At the DFT-r2SCAN level, Pd₄Se (P4̄2₁c, no. 114) shows a bulk modulus B of 149 GPa. At the G₀W₀@r²SCAN level, Ir3Au2 (R-3m) (start: r²SCAN) shows a τ_e at 2 eV (G₀W₀) of 4.0 fs, a G0W0 electron inelastic mean free path at 2 eV of 4.3 nm, a G0W0 hole lifetime at 2 eV of 3.7 fs, a G0W0 hole inelastic mean free path at 2 eV of 1.7 nm and a G0W0 electron inelastic mean free path at 5 eV of 2.41 nm. At the DFT-HSE06 level, Cs₂Zn₃F₈ (C2/m, no. 12) shows a net spin moment of 0.00 μB/atom. According to DFT-r2SCAN, a (130)-oriented Nb₄SiC₂ surface (Cmcm, no. 63) has a workfunction of 4.15 eV. According to DFT-r2SCAN, a (001)-oriented PrPt₈P₂ surface (C2/m, no. 12) has an E_surf of 1.17 J/m^2. At the DD-r²SCANH with spin-orbit coupling level, CuAlGeS₄ (I4̄, no. 82) shows a bandgap difference (lowest direct − fundamental, DD-r2SCANH) of 0.24 eV. At the r²SCAN+rVV10 level, K₂Te₃ (Cmc2₁, no. 36) shows an enthalpy of formation of -0.85 eV per atom. At the DFT-r2SCAN level, Ti₂N (P4/nmm, no. 129) shows a net spin moment of 0.00 μB/atom. At the DFT-r2SCAN level, a (110)-oriented LaPd₄Sb₂ surface (P4₂/mnm, no. 136) shows a workfunction of 4.51 eV. According to a search for other structures (r²SCAN, from learned potentials' guesses), Ag₂CdSiSe₃S (Pmn2₁, no. 31) has an energy of the lowest competing structure found in a search relative to this crystal of -4 meV per atom. At the DFT-r2SCAN level, ScTaC (P-3m1) shows a density of 8.56 g/cm³, a ΔE vs. competing phases of 4 meV per atom, an E_coh per atom of 7.14 eV per atom and a density of states at the Fermi energy of 0.36 per eV per atom. At the r²SCAN+rVV10 level, ordered CdTe₀.₂₅S₀.₇₅ (P4̄3m, no. 215) shows a net spin moment of 0.00 μB/atom. According to DFT-r2SCAN, a (101̄4)-oriented Ta₇Ni₆ surface (R3̄m, no. 166) (spin-restricted) has a workfunction of 4.06 eV. At the Boltzmann equation in r²SCAN+rVV10 level, CdAlBiTe (R3m, no. 160) shows a fractional contribution of intermode tunnelling to κ_ph at T = 300 K from the phonon Boltzmann equation in r2SCAN of 0.63 %, a ratio of largest to smallest principal lattice thermal conductivity at 300 K from the phonon Boltzmann equation at the r²SCAN level of 1.12, a lowest directional κ_L at 300 K (r2SCAN, phonon BTE) of 5.74 W/mK, a mean relative phonon linewidth at 300 K (BTE, r2SCAN) of 1.13 % and an average κ_L at 300 K (BTE, r2SCAN) of 6.21 W/mK. At the DFT-r2SCAN level, Ca₂Ta₁₅O₃₂ (R3̄, no. 148) shows a density of 8.92 g/cm³, a ΔE vs. competing phases of 34 meV per atom, an E_coh per atom of 7.33 eV per atom and a density of states at the Fermi energy of 0.20 per eV per atom. At the Boltzmann equation in r²SCAN, with Ca's mass set to 157.2 level, CaSc2O4 (Pnma) (temperature: 300, mass of: Ca, mass: 157.2) shows a wave-like tunneling fraction of the lattice thermal conductivity at 300 K from the Boltzmann transport equation in r2SCAN with the mass of one element altered of 9.72 %, a Γ_4ph/Γ_total of heat-carrying phonons at 300 K (r2SCAN, BTE, mass of one element changed) of 7.7 %, a Λ_50 at 300 K (phonon BTE, r2SCAN, mass of one element changed) of 11.6 nm, a lattice thermal conductivity along the a axis at 300 K from the Boltzmann transport equation in r2SCAN with the atomic mass of one element changed of 3.97 W/mK, a b-direction κ_ph at 300 K from the Peierls–Boltzmann equation at the r²SCAN level, with one element assigned a different atomic mass of 9.20 W/mK and a κ_L along c at 300 K (r2SCAN BTE, mass of one atomic species changed) of 3.10 W/mK. At the DFT-r2SCAN level, CsFeSiO₄ (Pna2₁, no. 33) shows a calculated E_gap of 2.77 eV. At the r²SCAN, for the best-conducting or the mean polarisation level, Ta3Si (P42/n) (remark: above a zero of ε1 at 0.63 eV that is too damped to count) shows a lowest plasmon energy for the electric field along the most conductive direction or averaged over directions of 21.41 eV. According to DFT-HSE06, CuIn₅Se₈ (P4̄2m, no. 111) has a calculated E_gap of 1.11 eV. In experiments on CuIn5Se8 (P-42m), the band gap is 1.32 eV (film). At the DFT-r2SCAN level, Pb3Cu6ZnFe2S12 (I-4) (remark: the magnetic order is undecided) shows a largest atomic magnetic moment of 3.38 Bohr magnetons, a magnetisation μ_0M of 0.18 T, a magnitude of the spin polarization at the Fermi level of 19 % and a lowest energy among non-FM spin configurations, referenced to FM of 4 meV per magnetic atom. According to DFT-r2SCAN, Ba₂Sn₃O₈ (P2₁/m, no. 11) (gap: HSE06, wavelength: 589, thickness: 500) has a calculated Kane energy at the minimum direct band gap of 0.16 eV. According to DFT-r2SCAN, a (100)-oriented Zn₂ZrO₄ surface (C2/m, no. 12) has an E_surf of 0.59 J/m^2. At the DFT-r2SCAN level, Ni2ZnSi2 (P-3m1) shows a mean interband contribution to Im ε between 800 and 2500 nm of 13.8, a volume-normalized absorption cross-section of a small spherical particle in water, averaged over λ = 700–1350 nm of 7.9 μm² per μm³ and a volume-normalized absorption cross-section of a small spherical particle in water, averaged over λ = 400–700 nm of 13.5 μm² per μm³. According to r²SCAN+rVV10, ordered Sn₀.₅Ge₀.₅O₂ (I4̄, no. 82) has a density of 3.91 g/cm³, a ΔE vs. competing phases of 323 meV per atom and an E_coh per atom of 4.76 eV per atom.